formula, space group, case, method, result, experiment
diamond cubic silicon(0 0 1), "Fd-3m, cubic", "4.1 Å film, hydrogen-capped", AM05, calculated minimum vertical band gap 2.424 eV, "bulk Si (Fd-3m): smallest direct gap 3.29 eV (single crystal, 300 K, low-field Schottky-barrier electroreflectance)"
AlPO4 (aluminum orthophosphate), "I-4, tetragonal", "(1 0 0) face, 10.1 Å film", HSE06@PBE, EA 4.03 eV, -